In₂GaAlO₆ [#187], (0001)-plane biaxial strain: +1%, cell clamped out of plane by DFT (PBEsol) -> strain-induced change in total energy 3.107 meV atom⁻¹, mean in-plane stress (negative in compression) 4.048 GPa
ZrNi2Sb [P63/mmc] by DFT (PBEsol) -> volume 15.5 Å³/atom
ordered In₀.₇₅Ga₀.₂₅N [#6], +2.4% [010]/[100] shear strain by DFT (LDA) -> strain-induced change in total energy 1.437 meV atom⁻¹, shear component of the stress tensor 1.351 GPa
PtGe [P213] by PET-OMat-S (machine-learned potential) -> formation enthalpy -0.29 eV/atom [lab value: PtGe (Pnma): formation enthalpy -90.79 kJ/mol (direct synthesis calorimetry)]